DFT results

AlLaSi2 in P-3m1; r²SCAN; V/N: 21.7 A^3/atom [experiment: volume = 21.80 Å³/atom (diffraction)]
As2BaSrZn in Cmc21; r2SCAN+rVV10; V/N: 28.4 A^3/atom
W(Te1−xSex)2 (x = 0.3665) in P63/mmc, randomly mixed alloy; r2SCAN+rVV10; V/N: 24.0 A^3/atom
NbO2 in P21/c; r²SCAN; V/N: 11.7 A^3/atom [experiment: NbO2 (I41/a): volume = 11.69 Å³/atom (diffraction)]
(CoxNi1−x)2B (x = 0.75) in I4/mcm, randomly mixed alloy; r²SCAN; V/N: 8.6 A^3/atom
SeV2 in P4/nmm; r2SCAN+rVV10; V/N: 15.9 A^3/atom
WxHf1−xSe2 (x = 0.85) in P63/mmc, randomly mixed alloy; r2SCAN+rVV10; V/N: 21.2 A^3/atom
(LuxGd1−x)2O3 (x = 0.375) in Ia-3, randomly mixed alloy; r²SCAN; V/N: 15.0 A^3/atom
TaxHo1−xB2 (x = 0.25) in P6/mmm, randomly mixed alloy; r²SCAN; V/N: 11.0 A^3/atom
(CrxNb1−x)2B3 (x = 0.25) in Cmcm, randomly mixed alloy; r²SCAN; V/N: 9.7 A^3/atom
K2Na3P3Si in Pnma; r2SCAN+rVV10; V/N: 24.9 A^3/atom [experiment: volume = 25.05 Å³/atom (diffraction)]
NbS3-HP in P21/m; r2SCAN+rVV10; V/N: 18.9 A^3/atom
Sr3Fe3Nb0.2Sb0.8Si2O14 in P321, randomly mixed alloy; r2SCAN+U; V/N: 13.5 A^3/atom
RbNa2TmF6 in R3; r²SCAN; V/N: 16.1 A^3/atom
ZrxW1−xS2 (x = 0.619) in P-3m1, randomly mixed alloy; r2SCAN+rVV10; V/N: 21.1 A^3/atom
Sr3WO6 in C2/m; r²SCAN; V/N: 14.9 A^3/atom